First-principles data

TiV3C4 [Pmm2] was studied in DFT (r2SCAN), where its volume equals 12 Å³ per atom.
CsTlSiCl5Br [Imm2] was studied in hybrid DFT (HSE06), where its volume equals 30 Å³ per atom.
Within PET-OMat-S (machine-learned potential), FeWB4 [Immm] is found to have a volume of 8 Å³ per atom.
Within DFT (LDA), Ta2W2Mo [I4mm] (ε_[100] = +3%, uniaxial) is found to have a volume of 16 Å³ per atom.
Within DFT-PBEsol, MgAgCl3 [R-3] (under biaxial strain of +1.5% in the (0001) plane) is found to have a volume of 22 Å³ per atom.
VFe2Ni [R-3m] was studied in MACE-MPA-0 (machine-learned potential), where its volume equals 12 Å³ per atom.
Within MS2, HfTaInAl [P4mm] is found to have a volume of 19 Å³ per atom.
In the lab, As2O3 (P21/c) shows a volume of 16.25 Å³/atom (100 K, diffraction). As2O3 [P31c] was studied in DFT-PBEsol (remark: doubtful: two programs disagree under PBEsol), where its volume equals 15 Å³ per atom.
RuPt3 [Pm-3m] was studied in HISS+SOC, where its volume equals 15 Å³ per atom.
BaB2SiO6 [R-3] was studied in DFT-PBEsol, where its volume equals 11 Å³ per atom.
Within DFT (r2SCAN), CaScAg2Pb2 [P-3m1] is found to have a volume of 24 Å³ per atom.
Experiment gives BaNbO3 (Pm-3m) at ambient pressure a volume of 13.18 Å³/atom (diffraction). Within DFT-PBEsol, cubic perovskite BaNbO3 (P = 15 GPa) is found to have a volume of 13 Å³ per atom.
Sc2Ti4O11 [C2/m] was studied in optPBE-vdW, where its volume equals 12 Å³ per atom.
Within DFT (LDA), Ge3S5Te [P31m] is found to have a volume of 20 Å³ per atom.
Within hybrid DFT (HSE06), Sr5SSe4 [I4/mmm] (at 1 GPa) is found to have a volume of 30 Å³ per atom.
Within DFT-PBEsol, ordered Ta2Al0.5Ga0.5 [I422] is found to have a volume of 17 Å³ per atom.
Within SCAN+rVV10, ZrSi2C3 [Imm2] is found to have a volume of 12 Å³ per atom.
Within MACE-MPA-0 (machine-learned potential), K2PbSe2O8 [R-3m] is found to have a volume of 16 Å³ per atom.
Within PET-OMAD-S (machine-learned potential), ScTiAg [P4/nmm] is found to have a volume of 19 Å³ per atom.
Within PET-MAD-S 1.6 (machine-learned potential), Al2WO6 [P-31m] (P = 10 GPa) is found to have a volume of 9 Å³ per atom.
Within optB88-vdW, AgSc2AsSe2 [I-4m2] (ε_[100] = +2%, uniaxial) is found to have a volume of 28 Å³ per atom.
MgAu2Se4 [I41/a] was studied in WC, where its volume equals 22 Å³ per atom.
Within SevenNet-0 (machine-learned potential), TiNH [F-43m] is found to have a volume of 9 Å³ per atom.
Within DFT-PBEsol, KCs2F3 [I4/mmm] is found to have a volume of 31 Å³ per atom.
TaNbMoAl [P4mm] was studied in MACE-MPA-0 (machine-learned potential), where its volume equals 17 Å³ per atom.
Within DFT (r2SCAN), RuCo2Ni2 [R-3m] is found to have a volume of 11 Å³ per atom.
Experimentally, SnSe2 (P-3m1) has a volume of 25.64 Å³/atom (diffraction). Within rVV10, SnSe2 [R3m] (remark: doubtful: it relaxed to a cell whose proportions differ from the given one's by over 8%) is found to have a volume of 26 Å³ per atom.
Within DFT (r2SCAN), BeCdZn2S4 [R3m] is found to have a volume of 20 Å³ per atom.
Within WC, Ba3SrGe2S8 [Pm] is found to have a volume of 26 Å³ per atom.
Within hybrid DFT (HSE06), CdHgZn2Se4 [P-42m] is found to have a volume of 26 Å³ per atom.
Within LAK, RbRhO2 [R-3m] is found to have a volume of 14 Å³ per atom.
NbIrTiAl [F-43m] was studied in DFT-PBEsol (remark: not the ground state), where its volume equals 15 Å³ per atom.